Simulation summary

Within r2SCAN, orthorhombic LiVN₂ in Pmc2₁, orthorhombic (spin polarization neglected) is found to have a calculated band-gap energy of 1.13 eV.
monoclinic BaBiSnF₇ in P2₁/c, monoclinic was studied in r2SCAN, where its cell volume per atom equals 16.6 Å3/atom.
Within r2SCAN+U, double perovskite Sr₂NiIrO₆ (101) in P2₁/c, monoclinic is found to have a surface energy of 1.18 J m-2.
triclinic Ba₃FeWN₅ in P1̄, triclinic was studied in r2SCAN, where its net magnetic moment μ equals 0.00 Bohr magnetons per atom.
Within r2SCAN+D4, W3Te2S12 in P1 is found to have a K_0 of 27 GPa.
Within r2SCAN, η-Mn₃N₂ is found to have a heat of formation of -0.58 eV/atom. Measurements on Mn3N2 (I4/mmm) find a formation enthalpy of -204.2 kJ/mol (tetragonal).
monoclinic RuS₆ in P2₁/c, monoclinic was studied in optB86b-vdW, where its heat of formation equals -0.11 eV/atom.
orthorhombic TiGeMoS₄ in Pbcm, orthorhombic was studied in r2SCAN+rVV10, where its net magnetic moment μ equals 0.00 Bohr magnetons per atom.
Within r2SCAN+rVV10, ZnTeO3 in R-3 is found to have a calculated direct band gap of 3.26 eV.
hexagonal LiFe₆P₄ in P6̄m2, hexagonal was studied in r2SCAN, where its D_calc equals 5.96 g/cm³, its energy relative to competing phases equals 33 meV per atom, its energy of cohesion equals 4.31 eV/atom and its N(E_F) equals 0.49 per eV per atom.
Within r2SCAN, orthorhombic ZnAuF₃ in Pmma, orthorhombic is found to have a cell volume per atom of 14.8 Å3/atom.
triclinic SbI₂Cl in P1, triclinic was studied in r2SCAN+rVV10, where its cell volume per atom equals 38.9 Å3/atom.
Within r2SCAN, Sr3TaO5 in P63/m (remark: the magnetic order is undecided) is found to have a net magnetic moment μ of 0.04 Bohr magnetons per atom.
Within r2SCAN, orthorhombic Mg₃NiU₂Ru₃SbO₂₀ in Cmm2, orthorhombic is found to have a cell volume per atom of 11.3 Å3/atom.
rock-salt LiBr in Fm-3m was studied in diffusion Monte Carlo on cohesion (with LDA's fixed nodes), where its cohesive energy E_coh from diffusion quantum Monte Carlo equals 3.33 eV/atom. As measured, it has a cohesive energy of 622.48 kJ/mol (298 K).
Within r2SCAN, triclinic Na₂OsF₇ in P1̄, triclinic is found to have a calculated direct band gap of 1.23 eV.
CsSr4YAs4 in P21/c was studied in r2SCAN, where its heat of formation equals -1.23 eV/atom.
orthorhombic CuFeO₂ in Pmc2₁, orthorhombic was studied in HSE06, where its largest site-resolved magnetic moment equals 3.72 Bohr magnetons, its magnetic polarization J equals 0.00 T and its ferromagnetic stabilization energy relative to the lowest competing magnetic order equals -223 meV per magnetic atom. Measurements on CuFeO2 (delafossite, rhombohedral, R-3m) find a saturation moment per atom of 1.25 μB (powder, in a saturating field, 8 K, pulsed-field magnetization). Measurements on CuFeO2 (R-3m) find an ordered moment of 4.4 μB (for Fe, by neutron diffraction).
Within r2SCAN+rVV10, PdAs2S4 in P21/c is found to have a cell volume per atom of 22.9 Å3/atom.
Within HSE06, Sr2MnO3 in Pnma is found to have a calculated direct band gap of 3.34 eV.
orthorhombic LaTaCuSi in Cmcm, orthorhombic was studied in r2SCAN, where its D_calc equals 8.38 g/cm³, its energy relative to competing phases equals 48 meV per atom, its energy of cohesion equals 5.59 eV/atom and its N(E_F) equals 0.52 per eV per atom.
trigonal NbMn₂C₂ in P3̄, trigonal was studied in PBEsol, where its shear modulus G equals 59 GPa and its Young modulus equals 163 GPa.
Within r2SCAN, tetragonal Sr₂Al₂HfO₇ in P4̄2₁m, tetragonal is found to have a heat of formation of -3.35 eV/atom.
tetragonal Ga₂GeSb in I4̄2d, tetragonal was studied in the relaxation of a second structure type (r2SCAN), where its calculated change in the Kohn–Sham gap on adopting the α-NaFeO₂ structure type equals 0.00 eV and its V(α-NaFeO₂ type)/V(original phase) − 1 equals -17.7 %.
triclinic SiN₂O₇ in P1̄, triclinic was studied in r2SCAN+rVV10, where its calculated band-gap energy equals 3.61 eV.
hexagonal Y₄C₂SBrCl in P6₃mc, hexagonal was studied in r2SCAN, where its D_calc equals 4.34 g/cm³, its energy relative to competing phases equals 16 meV per atom and its energy of cohesion equals 5.75 eV/atom.
Within r2SCAN+rVV10, rhombohedral Zr₃TaS₈ in R3̄m, rhombohedral is found to have a cell volume per atom of 22.2 Å3/atom.
hexagonal Cu₃NbO₄ in P6₃, hexagonal was studied in r2SCAN, where its cell volume per atom equals 15.5 Å3/atom.
triclinic Lu₃O₄ in P1̄, triclinic was studied in r2SCAN+rVV10, where its heat of formation equals -3.69 eV/atom.
hexagonal ZrN (101̄1) in P6₃/mmc, hexagonal was studied in PBEsol, where its surface energy equals 1.90 J m-2.
Within r2SCAN, monoclinic SrLaAlTcO₆ in P2/m, monoclinic is found to have a D_calc of 6.35 g/cm³ and an energy of cohesion of 6.24 eV/atom.
Within PBEsol, cubic Nb₅Co₃ in Im3̄m, cubic is found to have a K_0 of 200 GPa.